Calculated properties

In the lab, Se (P3121) shows a band gap of 1.79 eV. According to DFT (r2SCAN), trigonal selenium has a computed width of the largest electronic gap close to E_F of 1.113 eV and a computed energy of the lowest unoccupied state relative to the highest occupied state of 1.113 eV.
At the DFT-PBEsol level, SrHfSbBi (R3m) shows an average volume per atom of 30 Å³/atom.
Experimentally, NiSi (Pnma) has a band gap of 0 eV (metallic, no gap). At the DFT (r2SCAN) level, nickel monosilicide (NiSi) (Pmmn) shows a computed band gap of 0.0 eV.
According to HSEsol, 4H-germanium(0001) surface (19.7 Å thick hydrogen-passivated film) has a computed E_g (direct) of 0.720 eV.
At the DFT (r2SCAN) level, neutral v_Ge in ordered Si₁.₅Ge₁.₅N₄ (R3) (relative to the pure elements, supercell of 28 atoms) (remark: doubtful: it includes the strain energy of another functional's geometry) shows a formation energy E_f of 8.2 eV.
According to DFT-PBEsol, D019 Fe₃Ge(0001) surface (8.3 Å thin film) has a surface energy of 1.9 J/m².
At the DFT-PBE level, K₂Al₂ZrO₆ (R3̄m) shows a direction-averaged optical dielectric constant of 3.233, a direction-averaged n(0) of 1.798 and a Δn (n_e − n_o) of -0.044.
At the r²SCAN+D3(BJ) level, a freestanding sheet of InGa₅Te₆ (Cm) (1L) shows a nearest-neighbor distance averaged over all atoms of 2.576 Å, a thickness excluding van der Waals radii of 5.562 Å, a cell parameter a of 4.119 Å and a length of lattice vector b of 23.67 Å.
According to DFT (LDA), ordered Sn₀.₁Si₀.₄Ge₀.₅ (I4̄) has an incompressibility of 79 GPa.
According to MACE-MPA-0+D3(BJ) (machine-learned potential), a freestanding sheet of orthorhombic lead(II) oxide (number of layers: 2) has a cleavage energy of 0.5 J/m².
According to HSE06@PBE, the (11-20) surface of CsKBr2 (P-3m1) (9.4 Å film) has an ionization energy of 6.6 eV.
At the revPBE level, neutral v_Ta in ZrTaN₂ (P6̄m2) (36 atoms/cell) shows an electronic density of states near the Fermi level (within about 0.4 eV) of 0.350 states/eV per atom.
According to DFT (r2SCAN), LaCu₂Si₂(100) surface (I4/mmm) (8.3 Å thin film) has a surface energy of 1.5 J/m².
At the DFT-PBEsol level, AgAl(101̄0) surface (R3̄m) (4.2 Å thin film) shows a nearest-neighbor distance averaged over all atoms of 2.658 Å, a z_max − z_min of the slab's atomic positions of 2.476 Å and a minimum nearest-neighbour distance of 2.655 Å.
According to DFT-PBE, neutral Nbᵢ in TiNb₃Al₂C₂ (P3m1) (32 atoms/cell) has an electronic density of states near the Fermi level (within about 0.4 eV) of 0.426 states/eV per atom.
At the DFT-PBEsol level, CoPtSi₂(010) surface (Pmc2₁) (17.7 Å thin film) shows a nearest-neighbor distance averaged over all atoms of 2.283 Å, a z_max − z_min of the slab's atomic positions of 16.41 Å and a minimum nearest-neighbour distance of 2.247 Å.
According to DFT-PBEsol, InBiGaAlSb₄(100) surface (I4̄) (12.8 Å thin film) has an ionization energy of 4.9 eV.
When bulk Sr2MgWO6 (I4/m) is measured, the optical gap is 3.6 eV (at room temperature, from the onset of optical absorption). At the DFT (LDA) level, double perovskite strontium magnesium tungstate(100) surface (I4/m) (11.0 Å thin film) shows a computed E_g (direct) of 1.873 eV.
At the DFT-PBE level, neutral v_S (3-fold site) in Cs₄Au₆S₅ (P31m) (relative to the pure elements, supercell of 30 atoms) shows a formation energy E_f of 1.5 eV.
According to DFT-PBEsol, NaCl-type hafnium carbide has an electronic density of states near the Fermi level (within about 0.4 eV) of 0.148 states/eV per atom, a polarization-averaged intraband plasma energy of 3.529 eV and a ρ × λ (directional average) of 27.29 10⁻¹⁶ Ω m².
Experimentally, MgGeN2 (Pna21) has a band gap of 4.28 eV (film, optical transmittance). At the hybrid DFT (HSE06) level, the (112̄0) surface plane of magnesium germanium nitride (MgGeN₂) (P3m1) (9.6 Å thin film) shows a computed E_g (direct) of 1.973 eV.
At the DFT (r2SCAN) level, ordered Cd₀.₅Zn₀.₅Te(112̄0) surface (P3m1) (8.8 Å thin film) shows a conduction band minimum below the vacuum level of 3.4 eV.
At the BLYP level, a neutral Ir vacancy (site 1 of 4) in IrAl (P3m1) (under -3% of biaxial strain in the (0001) plane, 32-atom cell, Ir-rich) (remark: doubtful: it includes the strain energy of another functional's geometry) shows a formation energy E_f of 0.2 eV.
At the DFT-PBE level, EuPd₂Si₂(100) surface (I4/mmm) (4.2 Å thin film) (remark: doubtful: it includes the strain energy of another functional's geometry) shows a surface energy of 1.2 J/m².